DFT results

Calculations on rhombohedral ordered Si₀.₇₅Ge₀.₂₅O₂ (R-3) with PET-OMat-S (machine-learned potential) yield a volume of 8 A^3/atom. Calculations on orthorhombic BrF₅ (Cmc2₁) with rVV10 (remark: doubtful: it relaxed to a cell whose proportions differ from the given one's by over 8%) yield a volume of 15 A^3/atom. With DFT-LDA, we obtain for cubic Cs₂SiH₆ (Fm-3m) a volume of 15 A^3/atom. With DFT (PBEsol), we obtain for tetragonal BaCaSb (P4/nmm) a volume of 36 A^3/atom. Calculations on orthorhombic ZrCoZn (Cmcm) with DFT-LDA yield a volume of 14 A^3/atom. Calculations on cubic TiRuAl₂ (F-43m) ((001) biaxial strain, ε = -1.2%) with DFT (PBEsol) yield a volume of 14 A^3/atom. With SCAN+rVV10, we obtain for 1T-HfSe₂ (P-3m1) (uniaxial [0001] strain of -1%) a volume of 25 A^3/atom. Calculations on cubic YRhTe (F-43m) ((111) biaxial strain, ε = -2.4%) with r2SCAN meta-GGA yield a volume of 22 A^3/atom. With DFT (PBEsol), we obtain for tetragonal AgAlSiSe₄ (I-4) a volume of 24 A^3/atom. Calculations on rhombohedral Ir₄P₄Te₃S (R3) ((0001) biaxial strain, ε = -1.5%) with MACE-MPA-0 (machine-learned potential) yield a volume of 18 A^3/atom. Calculations on trigonal NbTaSi₂C₄ (P3m1) (uniaxial [11-20] strain of -2.4%) with DFT-LDA yield a volume of 12 A^3/atom. With r2SCAN meta-GGA, we obtain for trigonal InAl₃P₃As (P3m1) a volume of 22 A^3/atom. With BEEF-vdW, we obtain for monoclinic TeO₂ (C2/c) (remark: doubtful: it relaxed to a cell whose proportions differ from the given one's by over 8%) a volume of 18 A^3/atom. Experimentally, TeO2 (P41212) has a volume of 14.70 Å³/atom (diffraction). With HSE06 hybrid DFT, we obtain for rhombohedral Ba₃Sb₂O₈ (R-3m) ((0001) biaxial strain, ε = -1.2%) a volume of 17 A^3/atom. With PBE0+SOC, we obtain for monoclinic Mg₂PbSeS₂ (C2/m) a volume of 21 A^3/atom. With DFT (PBEsol), we obtain for monoclinic Nb₂VWAl₂ (C2/m) a volume of 16 A^3/atom. Calculations on trigonal ordered Cd₀.₅Zn₀.₅Te (P3m1) with PET-OMAD-S (machine-learned potential) yield a volume of 31 A^3/atom. Calculations on tetragonal ordered Ga₀.₅Al₀.₅N (P4/mmm) ((100) biaxial strain, ε = -1%) with rMS-RPBEl yield a volume of 9 A^3/atom. With PET-MAD-S 1.6 (machine-learned potential), we obtain for tetragonal Cs₂PbCl₂At₂ (I4/mmm) a volume of 46 A^3/atom. Calculations on AuCu (Pm-3m) with OFR2 yield a volume of 14 A^3/atom. Measurements on AuCu (P4/mmm) find a volume of 14.39 Å³/atom (diffraction). Calculations on monoclinic Cd₄Hg₂Se₄TeS (Cm) with DFT (PBEsol) yield a volume of 29 A^3/atom. With PET-OMat-S (machine-learned potential), we obtain for orthorhombic ZnCd₄SeTe₄ (Imm2) a volume of 34 A^3/atom. With r2SCAN meta-GGA, we obtain for cubic CdIrNiPb (F-43m) a volume of 17 A^3/atom. Calculations on hexagonal V₄AuSiC₂ (P-6m2) with DFT (PBEsol) yield a volume of 12 A^3/atom.